Simulation summary

O8 Si1 Sn3 (space group P2/m, #10)
functional: DFT-r2SCAN
hole mass (harmonic mean over directions): 1.620 m_e

wurtzite AlSb (space group P6$_{3}$mc, #186), +1% biaxial strain in the (11-20) plane
functional: GW (G₀W₀@PBEsol)
theoretical smallest direct gap: 1.459 eV
lab value: unstrained AlSb (F-43m): smallest direct gap 2.2 eV (Gamma-point gap)

Ag1 Cd1 Sb3 (space group I4mm, #107)
functional: rVV10
remark: doubtful
density of states within about 0.2 eV of the Fermi level: 0.471 states/eV per atom

Cd4 Hg1 S5 (space group R3m, #160)
functional: DFT-PBEsol
density: 5.394 g/cm³
mean distance to the nearest neighbour: 2.529 Å
lattice constant a: 4.134 Å
lattice constant c: 50.57 Å
mean distance from the S site to its 4 nearest neighbours: 2.531 Å
lab value: Cd4 Hg1 S5 (phase not stated): density 5.492 g/cm³ (orthorhombic, calculated from X-ray cell)

half-Heusler ScPdSb, +2.25% biaxial strain in the (110) plane, other dimensions held
functional: DFT-PBEsol
energy relative to the unstrained cell: 15.44 meV/atom
mean in-plane stress, positive in tension: 5.183 GPa

smithsonite (ZnCO$_{3}$) (space group R$\bar{3}$c, #167)
functional: DFT (LDA)
volume: 9.0 Å³ per atom
lab value: volume 9.39 Å³/atom (diffraction)

Cu3 Sn1 (space group P6$_{3}$/mmc, #194)
functional: DFT (LDA)
density of states within about 0.2 eV of the Fermi level: 0.248 states/eV per atom

Na2 O3 S3 V2 (space group R3, #146), on the lattice of Na2Ta2O3S3
functional: DFT-PBEsol
remark: doubtful
density of states within about 0.2 eV of the Fermi level: 0.509 states/eV per atom
spin polarisation near the Fermi level: 45.34 %
largest spin moment on one atom: 1.196 μB

Mg3GaAlO6 (space group R3m)
functional: DFT-r2SCAN
volume: 10.8 Å³ per atom

I1 In2 N1 (space group P$\bar{6}$m2, #187)
functional: DFT-HSE06
theoretical band gap: 0.55 eV

Ga1 In1 Te3 (space group P6$_{3}$/mmc, #194)
functional: DFT-r2SCAN
formation energy: -0.18 eV per atom

rock-salt RbI (space group Fm-3m), at 0.5 GPa
functional: DFT-r2SCAN
lattice constant a: 7.304 Å
density: 3.620 g/cm³
mean distance to the nearest neighbour: 3.652 Å
shortest distance from Rb to its first shell of neighbours: 3.652 Å
longest distance from Rb to its first shell of neighbours: 3.652 Å
change in volume: -3.991 %
lab value: RbI (NaCl structure, Fm-3m) at ambient pressure: a = 7.325 Å (x-ray diffraction); RbI (NaCl type, Fm-3m) at ambient pressure: density 3.55 g/cm³